Crystal	Symmetry	Case	Method	Remark	Result	experimental value
AgBeAs	P63/mmc	-	DFT-PBEsol	doubtful	G_Hill 24.95 GPa; E_Hill 69.58 GPa; c11 181.0 GPa; c12 139.7 GPa; c13 72.70 GPa; c33 119.9 GPa	-
Fe2Co3Ni3	Pmmm	-2.4% uniaxial strain along [100]	PET-OMat-S (machine-learned potential)	-	mean atomic volume 10.9 Å3/atom	-
Cu4GaTaO8	I-4m2	-	DFT-r2SCAN	-	highest spin moment of any atom 0.671 μ_B	-
S1 Te1 Zn2	R3m	-	DFT-PBEsol	-	bulk modulus B 60 GPa	-
Ni1 Te2	P-3m1	on the lattice of PdTe2	rev-vdW-DF2	-	average nearest-neighbor distance ⟨d_NN⟩ 2.664 Å; ⟨d⟩ from the Ni site to its 6 NNs 2.664 Å	-
NbBi	I41md	+1.6% biaxial strain in the (001) plane	LAK	-	energy difference ΔE with respect to the unstrained lattice 7.881 meV per atom; mean in-plane normal stress in the tension-positive convention 2.877 GPa	-
Co1 Fe1 N2	P-4m2	+2.4% biaxial strain in the (001) plane	DFT-PBEsol	without LO-TO splitting	highest Γ-point phonon frequency 661 cm^-1	-
Al1 Cu2 In1 O4	C2/m	+1.6% uniaxial strain along [010]	PET-MAD-S 1.6 (machine-learned potential)	-	energy difference ΔE with respect to the unstrained lattice 1.601 meV per atom; applied uniaxial stress (σ > 0 for tension) 2.742 GPa	-
Ti5SiN8	F-43m	+2% biaxial strain in the (001) plane	PET-MAD-S 1.6 (machine-learned potential)	-	mean atomic volume 10.6 Å3/atom	-
Se1 Te1 Ti1	P3m1	-	r2SCAN+rVV10	-	calculated band gap 0.00 eV	-
C1 Ge1 Si2	Pmn21	+0.75% biaxial strain in the (001) plane	TPSS	-	mean atomic volume 15.1 Å3/atom	-
L12 LaSn3	Pm-3m	-	PET-MAD-S 1.6 (machine-learned potential)	-	bulk modulus B 48 GPa	bulk modulus = 51.5 GPa (295 K, from elastic constants of the neutron phonon dispersion)
Ti2NbN3	P-3m1	-1.5% biaxial strain in the (0001) plane, other dimensions held	DFT-PBEsol	-	mean density of states in a window of roughly ±0.2 eV centred on E_F 0.438 states/eV per atom	-
SrPbF4	P4/nmm	-	PET-MAD-S 1.6+D3(BJ) (machine-learned potential)	without LO-TO splitting	highest Γ-point phonon frequency 450 cm^-1	-
Al1 Ga1 In2 O6	P-6m2	-	DFT-PBEsol	-	minimum optical phonon frequency ω_min at the Γ point (imaginary modes negative) 87.41 cm^-1	-
Al1 N5 Y4	I4/mmm	on the lattice of Sc4AlN5	DFT-PBEsol	-	average nearest-neighbor distance ⟨d_NN⟩ 2.101 Å; ⟨d⟩ from the Y site to its 6 NNs 2.224 Å	-
MgZnO2	P3m1	-	DFT-PBE	doubtful: it includes the strain energy of another functional's geometry	energy relative to the C2 phase -15.59 meV per atom	-
ferroelectric LiTaO3	R3c	-0.8% uniaxial strain along [0001]	DFT-PBEsol	-	strain averaged over the two transverse directions 0.238 %	-
Ga1 In1 S2	P-6m2	-	DFT (LDA)	without LO-TO splitting	highest Γ-point phonon frequency 350 cm^-1	-
TiSe2	-	sheet, +1.5% biaxial strain in its plane	DFT-r2SCAN	-	minimum optical phonon frequency ω_min at the Γ point (imaginary modes negative) 116.1 cm^-1	-
cubic SrTiO3	-	at 3 GPa	DFT-PBEsol	-	mean atomic volume 11.6 Å3/atom	SrTiO3 (Pm-3m) at ambient pressure: volume = 11.91 Å³/atom (diffraction)
Cd1 Hg1 Te2	P3m1	P3m1 order with 38% unlike pairs	DFT-PBE	-	calculated band gap 0.00 eV	-
Ag3 As1 O3	R3c	+1% biaxial strain in the (0001) plane	DFT-PBEsol	doubtful: the k-points may have missed a band edge, or a crossing of bands	electron band mass 1.44 m0	-
InGaSe2	-	sheet	revPBE	-	average two-dimensional elastic modulus E_2D 50.53 N/m	-
L12 TiRh3	-	on the lattice of HfRh3	DFT-PBEsol	-	mean density of states in a window of roughly ±0.2 eV centred on E_F 0.971 states/eV per atom; mean carrier speed at the Fermi energy 3.848 10⁵ m/s	-
Co1 Li6 Sn2	P-62m	-	PET-OMat-S (machine-learned potential)	-	bulk modulus B 32 GPa	-
Ba1 Pb6 Zr1	P4/mmm	on the lattice of BaZrIn6	DFT-PBEsol	-	mean density of states in a window of roughly ±0.2 eV centred on E_F 0.608 states/eV per atom	-
ε-ZrH2	-	at 12 GPa	DFT-PBEsol	-	(V − V_0)/V_0 -7.265 %	-
GaAs	F-43m	on the lattice of GaP	MACE-MPA-0+D3(BJ) (machine-learned potential)	without LO-TO splitting	highest Γ-point phonon frequency 296 cm^-1	unstrained GaAs (F-43m): highest zone-centre phonon = 267.5 cm⁻¹ (zone-centre TO phonon)
cubic perovskite CsPbBr3	-	+4.5% shear strain between [110] and [001]	GLLB-SC	-	hole effective mass (harmonic mean over directions) 0.179 m0	unstrained CsPbBr3 (Pnma): hole mass = 0.26 m_e (angle-resolved photoelectron spectroscopy)
rock-salt ZrN	-	-	CHGNet 0.3.0 (machine-learned potential)	-	mean atomic volume 12.3 Å3/atom	volume = 11.99 Å³/atom (diffraction)
Te4 Ti1 V1	-	ultrathin sheet	DFT-HSE06	-	highest spin moment of any atom 1.787 μ_B	-